| formula | space group | case | functional | atomic volume [A^3/atom] | measured |
|---|---|---|---|---|---|
| HgZnSSe | R3m | - | rev-vdW-DF2 | 24.7 | - |
| hexagonal La2O3 | P-3m1 | - | PET-OMat-S+D3(BJ) (machine-learned potential) | 16.2 | La2O3 (Ia-3): volume = 18.62 Å³/atom (diffraction) |
| CdS | R3m | - | PET-OMAD-S (machine-learned potential) | 24.7 | CdS (F-43m): volume = 24.81 Å³/atom (diffraction) |
| TiRuNbN3 | P3m1 | - | SCAN | 10.1 | - |
| epsilon-FeSi | - | - | AM05 | 10.6 | - |
| TaVN2 | P4/mmm | - | PBEsol | 9.6 | - |
| La2YLuO6 | Pm | - | MACE-MPA-0 (machine-learned potential) | 15.2 | - |
| YCuTe2 | P3m1 | under biaxial strain of -1.2% in the (10-10) plane | PBEsol | 26.7 | - |
| BaSrHf2O6 | P4/mmm | +1% [001] uniaxial strain | SevenNet-l3i5 (machine-learned potential) | 14.6 | - |
| FeB-type TiSi | Pnma | +1.5% [100] uniaxial strain | PBEsol | 14.6 | - |
| GeScSbSe2Te2 | I-4m2 | -2.4% [001] uniaxial strain | SevenNet-0 (machine-learned potential) | 28.2 | - |
| Mg3CoF8 | Cmmm | under biaxial strain of +1% in the (100) plane | PBEsol | 11.2 | - |
| CoRuSi2 | P4mm | 6 GPa | PBEsol | 11.7 | - |
| SnNbGe2 | Pmm2 | - | PBEsol | 23.9 | - |
| Sb3As | R-3m | under biaxial strain of -1.5% in the (0001) plane | LDA | 27.2 | - |
| Hf2AlN3 | Immm | 12 GPa | PET-OMat-S (machine-learned potential) | 10.3 | - |